[PET-MAD-S 1.6 (machine-learned potential)] elemental silver [Fm-3m]: volume = 17.5 Å³ per atom; vs experimental value: volume = 16.87 Å³/atom (diffraction)
[HSE06@PBE] Na2SrSiS4 [I-4]: calculated band gap = 3.46 eV; vs experimental value: Na2SrSiS4 (trigonal): band gap = 3.87 eV
[GFN1-xTB (tight binding)] In4GaScN6 [Cm]: bulk modulus = 79 GPa
[GFN1-xTB (tight binding)] In2Ga2AlN5 [C2221], uniaxial strain ε = +0.5% along [010]: energy relative to the unstrained cell = 0.090 meV/atom, uniaxial stress, positive in tension = 0.381 GPa
[PET-MAD-S 1.6 (machine-learned potential)] Hf3ZrN2 [Amm2] (remark: without LO-TO splitting): highest zone-center phonon = 553 cm⁻¹
[GGA-PBE] Ba2NiMoS6 [Fm-3m] (remark: doubtful: it includes the strain energy of another functional's geometry): formation energy = -1.04 eV per atom
[PET-OMAD-S+D3(BJ) (machine-learned potential)] InSbSe2Te [R3m] (remark: without LO-TO splitting): highest zone-center phonon = 197 cm⁻¹
[PET-OMat-S (machine-learned potential)] MnCoB2 [I-4m2] (remark: without LO-TO splitting): highest zone-center phonon = 738 cm⁻¹
[r2SCAN+D3(BJ)] MoSeTe [P-6m2], (0001) in-plane biaxial strain of -4.5%: calculated smallest direct gap = 0.888 eV
[HSE] Ti2S3Se, 2D slab, same cell size and shape as Hf2S3Se (remark: doubtful: the cells may differ in a second way, such as a distortion that only some of them made, so their differences needn't come from the stated change): calculated smallest direct gap = 1.370 eV
[GGA-PBE] CdSnAl4O8 [F-43m]: density = 4.897 g/cm³, mean distance to the nearest neighbour = 2.006 Å, lattice constant a = 8.588 Å, mean distance from the Sn site to its 4 nearest neighbours = 2.198 Å
[GGA-PBE] molybdenum trisulphide, 2D slab, +1.5% uniaxial strain along the shortest lattice vector, other dimensions fixed (remark: doubtful: the cells may differ in a second way, such as a distortion that only some of them made, so their differences needn't come from the stated change): calculated smallest direct gap = 1.291 eV
[DFT-LDA] GaAlO3 [R32]: formation energy = -2.75 eV per atom
[SCAN] HfSnS4 [C2/c]: calculated band gap = 1.18 eV
[GGA-PBEsol] Mo3C [Pnma]: volume = 12.6 Å³ per atom
[MACE-MPA-0 (machine-learned potential)] SnSi2Ge3 [Cc]: formation energy = 0.06 eV per atom
[PW91] rutile manganese difluoride, (001) in-plane biaxial strain of +3.6% (remark: not the ground state): lowest optical phonon at the zone centre (negative if imaginary) = 46.12 cm⁻¹
[PBE+D3(BJ)] TaReSe4 [P-6m2], at 1 gigapascals: density of states within about 0.2 eV of the Fermi level = 0.782 states/eV per atom
[DFT-LDA] Cs2HgTiF6 [Fm-3m], at 3 gigapascals: calculated band gap = 1.65 eV
[GGA-PBEsol] HfZrTiS6 [P3m1]: formation energy = -1.24 eV per atom
[GGA-PBE] C40 niobium disilicide: density = 5.598 g/cm³, mean distance to the nearest neighbour = 2.589 Å, lattice constant a = 4.813 Å, lattice constant c = 6.611 Å, mean distance from the Si site to its 14 nearest neighbours = 2.866 Å; vs experimental value: density = 5.65 g/cm³ (CrSi2 type, from lattice parameters), a = 4.8, c = 6.59 Å (C40)
[DFT-LDA] Pb2InVO6 [Pmm2], (001) in-plane biaxial strain of -1%: volume = 13.9 Å³ per atom
[DFT-LDA] NaYBi6 [P4/mmm], uniaxial strain ε = +1.5% along [001]: volume = 28.6 Å³ per atom
[GW (G0W0@PBEsol)] hexagonal Li3P [P63/mmc], +1% biaxial strain in the (0001) plane: calculated smallest direct gap = 2.954 eV
[rVV10] gallium antimonide [I4mm], at 1.5 gigapascals: calculated band gap = 0.00 eV; vs experimental value: GaSb (F-43m) at ambient pressure: band gap = 0.68 eV (300 K)
[PET-OMat-S (machine-learned potential)] CoCu3AgCd3 [P4mm] (remark: not the ground state): formation energy = 0.15 eV per atom
[GGA-PBEsol] Ta2NbC3 [P-62c]: lowest optical phonon at the zone centre (negative if imaginary) = -120.1 cm⁻¹
[optB88-vdW] tungsten trisulphide [Pm-3m], (001) in-plane biaxial strain of +3%: volume = 27.0 Å³ per atom
[SevenNet-l3i5 (machine-learned potential)] CsLaBi2O7 [P4/mmm]: volume = 18.1 Å³ per atom
[MACE-MPA-0 (machine-learned potential)] Zr2Sn3O10 [Cmmm] (remark: without LO-TO splitting): highest zone-center phonon = 715 cm⁻¹
[MACE-MPA-0 (machine-learned potential)] Ga2AlP3 [I-4m2], (001) in-plane biaxial strain of +0.75%: volume = 21.0 Å³ per atom
[MACE-MPA-0 (machine-learned potential)] SnSi3C4 [P-43m], uniaxial strain ε = -1.2% along [111]: energy relative to the unstrained cell = 1.849 meV/atom, uniaxial stress, positive in tension = -4.189 GPa